Simulation summary

As measured, Zr2Si (I4/mcm) has a band gap of 0 eV (tetragonal, metallic, no gap). When Zr2Si [I4/mcm] is calculated with DFT-r2SCAN, the calculated band gap Eg is 0.0 eV.
When Mo₂SbS₂ [#11] is calculated with DFT-r2SCAN, the calculated band gap Eg is 0.0 eV.
When a random alloy of Cd0.875Zn0.125GeP2 [I-42d] is calculated with DFT-HSE06, the calculated band gap Eg is 1.7 eV.
We ran DFT-HSE06 on a disordered solid solution of CaV₀.₇₅Sn₀.₂₅O₃ [#62] and found that its calculated band gap Eg is 2.1 eV.
We ran DFT-HSE06 on a random alloy of GdV0.875Ti0.125O3 [Pnma] and found that its calculated band gap Eg is 1.1 eV.
We ran DFT-HSE06 on a random alloy of CuAl0.625Ga0.375S2 [I-42d] and found that its calculated band gap Eg is 2.7 eV.
We ran DFT-HSE06 on a disordered solid solution of (Ga₀.₉₃₇₅Lu₀.₀₆₂₅)₂O₃ [#12] and found that its calculated band gap Eg is 4.2 eV.
In experiments on Bi2MoO6 (Pca21), the band gap is 2.54 eV (orthorhombic Aurivillius, powder, UV-vis diffuse reflectance). When Bi2MoO6 [Pca21] is calculated with DFT-r2SCAN, the calculated band gap Eg is 2.4 eV.
We ran DFT-HSE06 on a disordered solid solution of Mo(S₀.₈₇₂O₀.₁₂₈)₂ [#160] and found that its calculated band gap Eg is 1.4 eV.
We ran r2SCAN+rVV10 on Mg₂BaP₂ [#164] and found that its calculated band gap Eg is 1.4 eV.
We ran DFT-HSE06 on a disordered solid solution of Hf(S₀.₃₇₀₅Se₀.₆₂₉₅)₂ [#164] and found that its calculated band gap Eg is 1.4 eV.
When Ti3BrCl7 [P1] is calculated with r2SCAN+U+rVV10, the calculated band gap Eg is 1.0 eV.
We ran DFT-HSE06 on a random alloy of Ba0.25Sr0.75MoO4 [I41/a] and found that its calculated band gap Eg is 5.3 eV.
When yttrium ruthenate [#227] is calculated with DFT-r2SCAN, the calculated band gap Eg is 0.1 eV.
We ran DFT-HSE06 on a disordered solid solution of CaSrO (75.4% Ca) [#225] and found that its calculated band gap Eg is 5.1 eV.
We ran DFT-HSE06 on a random alloy of Cd0.636Zn0.364Se [P63mc] and found that its calculated band gap Eg is 1.8 eV.